Computed values

compound, space group, system, theory, remark, result, experimental value
Ga2S3, I41md, -, PBEsol, -, average volume per atom 24.0 Å³ per atom, "Ga2S3 (Cc): volume = 21.34 Å³/atom (294 K, diffraction)"
SnCuP2, I-42d, -, r2SCAN, without LO-TO splitting, highest Γ-point phonon frequency 326 1/cm, -
AlIn5P4Sb2, P3m1, +1.5% [1-100] uniaxial strain, r2SCAN, -, total energy per atom referenced to zero strain 1.175 meV atom⁻¹; uniaxial stress (tension positive) 1.055 GPa, -
Au5AgPt2, I4/mmm, -2% [110] uniaxial strain, r2SCAN, without LO-TO splitting, highest Γ-point phonon frequency 170 1/cm, -
Li2BeBr4, I-42m, -, r2SCAN, -, me* 0.39 m₀, -
Ga6In2Se7S, P3m1, -0.5% (0001) biaxial strain, rVV10, -, average volume per atom 26.3 Å³ per atom, -
SnGe3Se4, P3m1, -, HISS, -, calculated min. direct gap 1.365 eV, -
AuNb, Cmme, -, WC, -, average volume per atom 17.4 Å³ per atom, -
HfZrSe3Te, P3m1, -, r2SCAN+D3(BJ), -, calculated band-gap energy 0.00 eV, -
GaIn4PSb4, R3m, -, PET-OMAD-S (machine-learned potential), -, formation energy per atom -0.07 eV atom⁻¹, -
Mg2SeTe, R-3m, -, DD-RSH-CAM, -, calculated band-gap energy 1.20 eV, -
In8SnPb, C2/m, -2.4% biaxial strain in the (010) plane, r2SCAN+SOC, -, mean density of states in a window of roughly ±0.2 eV centred on EF 0.429 states/eV per atom, -
PbCuSr, I41md, at the lattice parameters of SrCuGe, r2SCAN+SOC, -, mean density of states in a window of roughly ±0.2 eV centred on EF 0.408 states/eV per atom, -
Hg4Te3Se, Pm, -, r2SCAN+D3(BJ), -, formation energy per atom -0.16 eV atom⁻¹, -
AlNiWTi, F-43m, -, optPBE-vdW, -, frequency of the lowest Γ-point optical mode (negative values denote imaginary frequencies) 153.7 1/cm, -
SbInSe3, R3c, -, r2SCAN, doubtful, mean electronic dielectric constant ε∞ 11.94; direction-averaged n(0) 3.455, -
WTi3CN, Imm2, -, MACE-MPA-0 (machine-learned potential), -, formation energy per atom -0.77 eV atom⁻¹, -
Ru, -, -1.5% [11-20] uniaxial strain, HSE06, -, calculated band-gap energy 0.00 eV, "unstrained Ru (P63/mmc): band gap = 0 eV (a metal, no gap)"
Ga7AlS8, P3m1, +0.5% uniaxial strain along [11-20], r2SCAN+D3(BJ), without LO-TO splitting, highest Γ-point phonon frequency 464 1/cm, -
Au5Ca, F-43m, -, r2SCAN, -, mass density 14.38 g/cm3; avg. NN distance rNN 2.910 Å; lattice parameter a 7.794 Å; average Ca-site bond length (16 nearest neighbors) 3.268 Å, a = 7.747 Å (powder)
AlRu3W2, P4/mmm, -, mBEEF, -, average volume per atom 13.9 Å³ per atom, -
In, R-3m, -, WC, doubtful, mean carrier speed at the Fermi energy 11.22 10⁵ m/s, -
Ca3AlO, Pm-3m, -, SevenNet-0 (machine-learned potential), -, compression modulus 60 GPa, -
Na2RbCs3P2, P3m1, -, SevenNet-l3i5 (machine-learned potential), -, G_VRH 8.13 GPa; VRH Young's modulus 20.70 GPa; Γ-point frequency of the computational cell's topmost phonon branch 176.6 1/cm; mixing enthalpy with respect to P63/mmc Rb2NaP and P63/mmc Cs2NaP 2.659 meV atom⁻¹; Voigt-Reuss-Hill Poisson ratio ν_VRH 0.273; vL (polycrystal) 2.827 km s⁻¹, -